Computed values

| Formula | Symmetry | System | measured | Method | Remark | Calculated energy gap [eV] |
|---|---|---|---|---|---|---|
| PtCuAl4 intermetallic | I422, tetragonal | - | - | MS2 | - | 0.0 |
| YSc2N3 (yttrium scandium nitride) | C2/m, monoclinic | - | - | PBE0 | - | 1.6 |
| TiAlO3 | R3c | - | - | DFT-LDA | - | 0.0 |
| AsNbSe8Tl6 | P-43m, cubic | - | - | HSEsol | - | 1.5 |
| Ta2Si (tantalum silicide) | I4/mcm, tetragonal | (101)-oriented surface, 9.8 Å thick layer | bulk Ta2Si (I4/mcm): band gap 0 eV (metallic, no gap) | PW91 | - | 0.0 |
| AsGa2Sb | P3m1, trigonal | (11-20)-oriented surface, 8.4 Å thick layer | bulk GaAs0.5Sb0.5 (alloy, F-43m): band gap 0.81 eV | DFT (PBE) | - | 1.1 |
| FeTeS | Pmn21 | - | - | revTPSS | - | 0.4 |
| SrMg2N2 | P-3m1 | (11-20) surface, 5.5 Å film | - | PBE+D3(BJ) | doubtful: the gap is so narrow that the bands may be crossed or inverted | 0.0 |
| In4S2SeTe | Cm, monoclinic | - | - | HSE06@PBE | - | 1.2 |
| Ga4P3As | Amm2 | - | GaP0.75As0.25 (alloy, F-43m): band gap 2.12 eV (300 K, indirect, single-crystal epitaxial film, optical measurement) | PBE0@PBE | - | 2.7 |
| MoO3-II | - | - | MoO3 (α, orthorhombic, Pnma): optical gap 3.1 eV (powder, 298 K, approximate, UV-Vis diffuse reflectance) | vdW-DF2 | - | 1.7 |
| PtNi2 intermetallic | P-3m1, trigonal | - | - | DFT (PBEsol) | - | 0.0 |
| Al3InSb4 (aluminum indium antimonide) | P-43m, cubic | - | - | GW (G0W0@PBE) | - | 1.2 |
| t-LaNbO4 | - | (001)-oriented surface, 5.9 Å thick layer | bulk LaNbO4 (monoclinic fergusonite, C2/c): band gap 4.35 eV (powder, UV-vis diffuse reflectance) | DFT-LDA | - | 4.1 |
| B3N2P | - | two-dimensional (2D) nanosheet | - | GFN1-xTB (tight binding) | - | 2.0 |
| cubic BN | - | - | band gap 6.0 eV (cubic (zincblende), indirect) | DFT (PBEsol) | - | 4.3 |
| monoclinic HfO2 | P21/c | (001) surface, 5.2 Å film | bulk HfO2 (monoclinic, P21/c): band gap 6.0 eV (approximate) | HSE06@PBE | - | 6.1 |
| CdCl2 (cadmium chloride) | R-3m, rhombohedral | two-dimensional (2D) nanosheet, 1 ML | bulk CdCl2 (R-3m): band gap 6.4 eV (single crystal, near-normal-incidence reflectance) | PBE+D3(BJ) | - | 4.0 |
| PbZnO2 | P21/m | (010) surface, 12.9 Å film | - | DFT (PBEsol) | doubtful: the cells may differ in a second way, such as a distortion that only some of them made, so their differences needn't come from the stated change | 2.0 |
| NiCu intermetallic | C2/m, monoclinic | (110)-oriented surface, 9.5 Å thick layer | - | DFT (PBEsol) | - | 0.0 |
| C2SiSn | P-4m2, tetragonal | - | - | GW (G0W0@PBE) | - | 1.5 |
| Li2O (lithium oxide) | Fm-3m, cubic | - | band gap 8.0 eV (single crystal) | RPBE | - | 4.7 |
| Al2As2Ga2InP3 | Cm, monoclinic | (010)-oriented surface, 8.0 Å thick layer | - | HSE06@PBE | - | 2.0 |
| HfC (hafnium carbide) | P63/mmc, hexagonal | (0001)-oriented surface, 4.6 Å thick layer | - | WC | - | 0.9 |
| tetragonal perovskite O3SnSr | - | - | O3SnSr (Pnma): band gap 4.0 eV (approximate value) | PBE0@PBE | - | 3.8 |
| LiZnPS4 | I-4 | (100) surface, 14.3 Å film | bulk LiZnPS4 (I-4): band gap 3.38 eV (powder, optical gap) | HSE06@PBE | - | 3.7 |
| SSeSn2 | Pmc21, orthorhombic | - | - | PBE0@PBE | - | 1.7 |
| NbRuCoAl intermetallic | P4mm, tetragonal | - | - | DFT (PBE) | - | 0.0 |
| RhCo intermetallic | Pmmn, orthorhombic | (100)-oriented surface, 9.1 Å thick layer | - | DFT-LDA | - | 0.0 |
| Tl3InGa2C3 | P-62m | (10-10) surface, 5.3 Å film | - | DFT (PBEsol) | doubtful: the gap is so narrow that the bands may be crossed or inverted | 0.0 |
| Bi2S3Sc2Te3 | Cm, monoclinic | - | - | hybrid DFT (HSE06) | - | 1.2 |
| Na3Bi | Fm-3m | (110) surface, 5.4 Å film | Na3Bi (6-layer polytype, P63/mmc): band gap 0.07 eV (film, 4 layers, 4.5 K, scanning tunnelling spectroscopy) | rev-vdW-DF2 | - | 0.0 |